{"compound": "FeCr2O4", "space_group": "Fd-3m, No. 227", "system": "uniaxially strained by +1% along [110]", "method": "PET-OMat-S (machine-learned potential)", "cell volume per atom [Å³/atom]": 11, "experimental value": "unstrained FeCr2O4 (Fd-3m): volume 10.50 Å³/atom (diffraction)"}
{"compound": "CdHgO2", "space_group": "P4/mmm", "system": "+1.5% uniaxial strain along [100]", "method": "PBEsol", "cell volume per atom [Å³/atom]": 14, "experimental value": "unstrained CdHgO2 (C2/m): volume 15.04 Å³/atom (diffraction)"}
{"compound": "PbAlS2F", "space_group": "P4/mmm", "system": "+4.5% shear strain between [001] and [100]", "method": "PBEsol", "remark": "without LO-TO splitting", "highest optical phonon frequency at Γ [cm-1]": 464}
{"compound": "ZrMoC2", "space_group": "P4/mmm, No. 123", "system": "+0.75% isotropic strain within the (001) plane", "method": "LDA", "density of states N(E) averaged over approximately EF ± 0.2 eV [states/eV per atom]": 0.440, "average electron speed at the Fermi level [10⁵ m/s]": 6.123}
{"compound": "NbTaCSi", "space_group": "R3m, No. 160", "system": "same cell size and shape as ZrTaCSi", "method": "PBE", "⟨dNN⟩ [Å]": 2.365, "avg. NN distance at the Nb site (3 neighbors) [Å]": 2.214}
{"compound": "ordered Hf0.75Ti0.25B", "space_group": "Cmmm, No. 65", "system": "same cell size and shape as Hf3TiC4", "method": "AM05", "density of states N(E) averaged over approximately EF ± 0.2 eV [states/eV per atom]": 0.466}
{"compound": "CoNiB", "space_group": "Ima2, No. 46", "method": "PBEsol", "cell volume per atom [Å³/atom]": 8}
{"compound": "SnMgTiTe4", "space_group": "R3m, No. 160", "method": "rVV10", "magnetization M [μB per atom]": 0.0}
{"compound": "Hg3Sb", "space_group": "Pmmm, No. 47", "system": "8 GPa", "method": "SCAN", "density of states N(E) averaged over approximately EF ± 0.2 eV [states/eV per atom]": 0.403, "average electron speed at the Fermi level [10⁵ m/s]": 9.920}
{"compound": "Lu4Ti3O12", "space_group": "R-3, No. 148", "method": "r2SCAN", "electron effective mass m* [m_0]": 1.45}
{"compound": "ZnNiTi2O6", "space_group": "R3, No. 146", "method": "PBE", "maximum site-projected spin moment [Bohr magnetons]": 1.535}
{"compound": "vacancy-ordered double perovskite Rb2PdI6", "system": "uniaxially strained by +1.5% along [111]", "method": "HSE06+D3(BJ)", "calculated band gap [eV]": 0.4}
{"compound": "Cu4TiS4", "space_group": "I-42m, No. 121", "method": "PBEsol", "calculated Eg (direct) [eV]": 1.715}
{"compound": "ordered AlP0.5Sb0.5", "space_group": "F-43m, No. 216", "method": "SevenNet-0 (machine-learned potential)", "formation energy per atom [eV/atom]": -0.3}
{"compound": "CaSrRu2O6", "space_group": "Imm2, No. 44", "method": "revPBE", "density of states N(E) averaged over approximately EF ± 0.2 eV [states/eV per atom]": 0.450, "spin polarisation in the vicinity of the Fermi level [%]": -55.75, "maximum site-projected spin moment [Bohr magnetons]": 1.278}
{"compound": "MgBrI", "space_group": "P3m1, No. 156", "system": "uniaxially strained by -1.6% along [11-20]", "method": "LDA", "calculated Eg (direct) [eV]": 2.978}
{"compound": "In5AlP6", "space_group": "P-4m2, No. 115", "system": "1.5 GPa", "method": "PBEsol", "remark": "doubtful", "average high-frequency dielectric constant": 10.69, "direction-averaged n(0)": 3.269}
{"compound": "BiSbSeTe2", "system": "atomically thin sheet", "method": "vdW-DF", "calculated band gap [eV]": 0.8}
{"compound": "Ti5Mo2C3N4", "space_group": "Cm, No. 8", "system": "+1.5% isotropic strain within the (001) plane", "method": "MACE-MPA-0 (machine-learned potential)", "cell volume per atom [Å³/atom]": 10}
{"compound": "hexagonal YAlO3", "space_group": "P63/mmc, No. 194", "method": "PBEsol", "formation energy per atom [eV/atom]": -3.3, "experimental value": "YAlO3 (perovskite, Pnma): formation enthalpy -1813.4 kJ/mol (298 K)"}
{"compound": "corundum-type In2O3", "space_group": "R-3c, No. 167", "system": "+3% isotropic strain within the (0001) plane", "method": "PBEsol", "electron effective mass m* [m_0]": 0.12, "experimental value": "unstrained In2O3 (Ia-3): electron mass 0.3 m_e (density-of-states)"}
{"compound": "LuGa3", "space_group": "Pm-3m, No. 221", "system": "uniaxially strained by +4.5% along [111]", "method": "r2SCAN", "density of states N(E) averaged over approximately EF ± 0.2 eV [states/eV per atom]": 0.370, "average electron speed at the Fermi level [10⁵ m/s]": 7.783, "E_strain [meV atom⁻¹]": 13.06, "σ_uniaxial (tensile > 0) [GPa]": 4.530}
{"compound": "δ-ZrH2", "space_group": "Fm-3m", "method": "r2SCAN", "average electron speed at the Fermi level [10⁵ m/s]": 2.673}
{"compound": "Ba3BPO7", "space_group": "P63mc, No. 186", "system": "uniaxially strained by -1.5% along [0001]", "method": "r2SCAN", "unit cell dimension a [Å]": 5.540, "lattice parameter c [Å]": 14.48, "density ρ [g cm⁻³]": 4.883, "⟨dNN⟩ [Å]": 1.769, "shortest O–neighbor distance in the first coordination shell [Å]": 1.392, "longest O–neighbour distance in the first coordination sphere [Å]": 1.540, "experimental value": "unstrained Ba3BPO7 (hexagonal, P63mc): density 4.883 g/cm³ (calculated from X-ray cell); unstrained Ba3BPO7 (P63mc): a = 5.49, c = 14.755 Å"}